We ran r2SCAN on cubic cobalt sesquioxide (Co₂O₃) (No. 206) (remark: without LO-TO splitting) and found that its ω_max(Γ) is 725 cm⁻¹.
When cubic MgSe₂ (No. 205) (on the lattice of MgTe2) is calculated with rSCAN, the conduction-band effective mass is 0.67 m_0.
When orthorhombic IrPtRh₄Ni₂Al₈ (No. 44) (-3% uniaxial strain along [001]) is calculated with MACE-MPA-0 (machine-learned potential), the average volume per atom is 13.3 Å³ per atom.
When trigonal NaCaSbCl₆ (No. 149) is calculated with BLYP, the average volume per atom is 29.3 Å³ per atom.
When Hf5ZrSe8 (P1) (-0.5% uniaxial strain along [001]) is calculated with PBEsol, the electronic density of states near the Fermi level (within about 0.4 eV) is 0.478 states/eV per atom, the strain-induced change in total energy is 0.154 meV atom⁻¹ and the σ (uniaxial, tension positive) is -0.545 GPa.
When C40 vanadium disilicide (No. 180) (+1% biaxial strain in the (11-20) plane) is calculated with PBEsol, the electronic density of states near the Fermi level (within about 0.2 eV) is 0.602 states/eV per atom, the strain-induced change in total energy is 3.730 meV atom⁻¹ and the mean in-plane stress σ∥ (positive = tensile) is 4.625 GPa.
When cubic Cs₂ThBr₆ (No. 225) (on the lattice of Cs2ThI6) is calculated with HLE16 (remark: doubtful), the reciprocal of the direction-averaged inverse hole effective mass is 4.522 m_0.
We ran PBEsol on monoclinic BaVO₃ (No. 11) and found that its Debye temperature from elastic wave velocities is 342.9 K.
When rhombohedral FeNiF₆ (No. 148) (on the lattice of FePdF6) is calculated with HSE06, the highest spin magnetic moment among all atomic sites is 4.167 μB.
When monoclinic LiScTaCoCu₂Al₃ (No. 6) is calculated with r2SCAN, the computed bandgap is 0.00 eV.
When tetragonal zirconium silicon sulfide (ZrSiS) (No. 129) (-3% biaxial strain in the (110) plane) is calculated with WC (remark: without LO-TO splitting), the ω_max(Γ) is 438 cm⁻¹. As measured, unstrained ZrSiS (tetragonal PbFCl-type, P4/nmm) has a highest zone-centre phonon of 347 cm⁻¹ (single crystal, 300 K, Raman spectroscopy).
We ran HSE06 on LiMnPO5 (P-1) and found that its computed min. direct gap is 2.709 eV and its highest spin magnetic moment among all atomic sites is 2.789 μB.
We ran HSE06 on orthorhombic K₄Cu₂AsSb (No. 38) and found that its maximum first-shell Sb–neighbour separation r_max is 2.528 angstrom.
When POCl3 (Pmn21) (at 3 GPa) is calculated with GW (G0W0@HSE06), the computed min. direct gap is 8.477 eV and the median of the energy distribution of optical transitions is 14.25 eV.
When BaTiSe3 (P3m1) is calculated with r2SCAN, the average volume per atom is 27.2 Å³ per atom.
When orthorhombic Nb₃AlN (No. 63) (on the lattice of Nb3GaN) is calculated with SCAN+rVV10, the electronic density of states near the Fermi level (within about 0.2 eV) is 0.501 states/eV per atom.
When tetragonal Sr₂CuPd₃P₄ (No. 115) (+1.5% biaxial strain in the (001) plane) is calculated with PET-OMat-S (machine-learned potential), the average volume per atom is 18.4 Å³ per atom.
We ran PBEsol on Mn2RuAuSb2 (P-4m2) (+3% uniaxial strain along [110]) and found that its average volume per atom is 19.4 Å³ per atom.
When tetragonal Ag₆GeSO₈ (No. 141) (+0.5% biaxial strain in the (001) plane) is calculated with r2SCAN, the strain-induced change in total energy is 0.085 meV atom⁻¹ and the mean in-plane stress σ∥ (positive = tensile) is 0.367 GPa.
We ran LDA on cubic NiCo₂ (No. 227) and found that its magnetic moment per atom is 1.30 μB per atom.
We ran r2SCAN on cubic Cs₂PoI₆ (No. 225) (+1.5% biaxial strain in the (110) plane) and found that its strain-induced change in total energy is 1.306 meV atom⁻¹ and its mean in-plane stress σ∥ (positive = tensile) is 0.281 GPa.
When N-Nb2O5 (C2/m) (-1.2% biaxial strain in the (001) plane) is calculated with r2SCAN, the strain-induced change in total energy is 5.145 meV atom⁻¹ and the mean in-plane stress σ∥ (positive = tensile) is -4.875 GPa.
When D022 niobium trialuminide is calculated with PBEsol, the reflectivity R(λ = 589 nm) is 52.97 %, the optical constant n at 589 nm is 4.678, the extinction coefficient at 589 nm is 2.747, the optical constant n at 193 nm is 1.260 and the extinction coefficient at 193 nm is 3.273.
When trigonal CaMgPd₂Si₂ (No. 164) is calculated with vdW-DF-C09, the electronic density of states near the Fermi level (within about 0.2 eV) is 0.411 states/eV per atom.